Calculated properties

GdScO3 in Pnma by r2SCAN => compression modulus 177 GPa
cobaltous iodate (Co(IO3)2) in P2_1, No. 4 by r2SCAN+U => compression modulus 37 GPa; vs experiment: bulk modulus = 29.8 GPa (powder, high-pressure X-ray diffraction)
YIn2Sn in P4/mmm by r2SCAN => compression modulus 62 GPa
Y8TiN6 in R-3, No. 148 by r2SCAN => compression modulus 98 GPa
In2Te2Se in Cc, No. 9 by r2SCAN => compression modulus 20 GPa
Ca3CdO4 in Pmmn, No. 59 by r2SCAN => compression modulus 98 GPa
Y3In4 in R-3, No. 148 by r2SCAN => compression modulus 61 GPa
magnesium selenite (MgSeO3) in R-3, No. 148 by r2SCAN => compression modulus 74 GPa
NiZn3 in I4/mmm by r2SCAN => compression modulus 134 GPa
Mn5Ga2Si in Cmcm, No. 63 by r2SCAN => compression modulus 96 GPa
yttrium monoaluminate (YAlO3) in Pnma, No. 62 by r2SCAN => compression modulus 210 GPa; vs experiment: bulk modulus = 192 GPa (GdFeO3-type perovskite, isothermal, from high-pressure compression)
Fe8In2Sn in C2/m, No. 12 by r2SCAN => compression modulus 132 GPa
SrCaZn2 in Pmc21 by r2SCAN+rVV10 => compression modulus 31 GPa
GaSnO2 in R-3m, No. 166 by r2SCAN => compression modulus 147 GPa
SrLa2Mn6Ge6 in I4/mmm, No. 139 by r2SCAN => compression modulus 72 GPa
Mg3ZnO4 in Cm, No. 8 by r2SCAN+rVV10 => compression modulus 131 GPa